Calculated properties

formula, space group, case, theory, remark, result, experiment
Mg3BN3, "P4/mmm, No. 123", "Si substituting for N (Si_{N}) (6-fold site), 1 of 24 replaced", HSE06 hybrid DFT, "doubtful: the moment doesn't fit the electron count, so bands are partly filled on this k-mesh", calculated widest gap near the Fermi level 0.649 eV; calculated gap between filled and empty levels 0.000 eV; net spin moment of the cell 1.252 μB; largest spin moment on one atom 0.249 μB, -
MoO2, R3m, -, DD-r²SCANH, -, calculated widest gap near the Fermi level 1.136 eV; calculated gap between filled and empty levels 1.136 eV, -
Rb3TaS2Se2, Fmm2, "As substituting for S, 12.5% As", HSE06 hybrid DFT, -, calculated widest gap near the Fermi level 1.456 eV; calculated gap between filled and empty levels 0.924 eV; net spin moment of the cell 1 μB; largest spin moment on one atom 0.384 μB, -
Ga2Se2Te, "I4_1md, No. 109", -, DD-PBE0, -, calculated widest gap near the Fermi level 2.698 eV; calculated gap between filled and empty levels 2.698 eV, -
SnGeSe4, "P-42c, No. 112", "neutral Sn-on-Ge antisite defect (Sn_{Ge}), supercell size: 24 atoms", DSH, -, calculated widest gap near the Fermi level 1.914 eV; calculated gap between filled and empty levels 1.914 eV, -
Mg2SiO4, "P-3m1, No. 164", -, MGGAC, -, calculated widest gap near the Fermi level 6.089 eV; calculated gap between filled and empty levels 6.089 eV, "Mg2SiO4 (forsterite, olivine, Pnma): band gap 8.8 eV (approximate)"
LiCuIn2Se4, I-42m, "neutral In vacancy, 32-atom cell", DD-PBE0, "doubtful: the moment doesn't fit the electron count, so bands are partly filled on this k-mesh", calculated widest gap near the Fermi level 0.747 eV; calculated gap between filled and empty levels 0.000 eV; net spin moment of the cell 1.25 μB; largest spin moment on one atom 0.148 μB, "undoped LiCuIn2Se4 (alloy, I-42d): band gap 1.5 eV"
WMoSe4, "P-6m2, No. 187", "neutral interstitial Mo (Mo_{i}), supercell size: 24 atoms", DD-r²SCANH, doubtful, calculated widest gap near the Fermi level 0.300 eV; net spin moment of the cell 0.500 μB; largest spin moment on one atom 0.136 μB, "Mo0.5W0.5Se2 (monolayer, P63/mmc): optical gap 1.57 eV (monolayer, 300 K, photoluminescence)"
wurtzite-stannite Cu2ZnSiSe4, -, "Ga substituting for Si (Ga_{Si}), 1 of 4 replaced", r2SCAN meta-GGA, -, calculated widest gap near the Fermi level 0.957 eV; calculated gap between filled and empty levels 0.000 eV, "undoped Cu2ZnSiSe4 (wurtz-stannite, Pmn21): band gap 2.2 eV (300 K, indirect)"
MgMn2O4, "Fddd, No. 70", "Pt substituting for Mn (Pt_{Mn}), 1 of 8 replaced", r²SCAN+rVV10, -, calculated widest gap near the Fermi level 1.050 eV; calculated gap between filled and empty levels 1.050 eV, -
NiAl2O4, "Imma, No. 74", "neutral Li interstitial defect (Li_{i}), supercell size: 28 atoms", HSE06 hybrid DFT, -, calculated widest gap near the Fermi level 3.620 eV; calculated gap between filled and empty levels 3.620 eV; net spin moment of the cell 7 μB; largest spin moment on one atom 1.688 μB, "undoped NiAl2O4 (spinel, Fd-3m): optical gap 3.34 eV (ceramic, 298 K, direct-transition plot, UV-Vis absorption)"
ScSi2TaO8, I-4, -, DFT-LDA, -, calculated widest gap near the Fermi level 3.495 eV; calculated gap between filled and empty levels 3.495 eV, -
Hf2ZrTiO8, "Pm, No. 6", -, DFT (PBEsol), -, calculated widest gap near the Fermi level 2.248 eV; calculated gap between filled and empty levels 2.248 eV, -
pyrite-type SnO2, -, "Ni substituting for Sn (Ni_{Sn}), 1 of 16 replaced", DD-RSH-CAM, -, calculated widest gap near the Fermi level 3.887 eV; calculated gap between filled and empty levels 3.887 eV, "undoped SnO2 (rutile, P42/mnm): band gap 3.59 eV"
K7TaAs4, "Pmn2_1, No. 31", -, HSE06 hybrid DFT, -, calculated widest gap near the Fermi level 1.706 eV; calculated gap between filled and empty levels 1.706 eV, band gap 1.8 eV
layered LiNbO2, -, "Si substituting for O (Si_{O}), 1 of 16 replaced", B3PW91, -, calculated widest gap near the Fermi level 1.486 eV; calculated gap between filled and empty levels 0.843 eV, -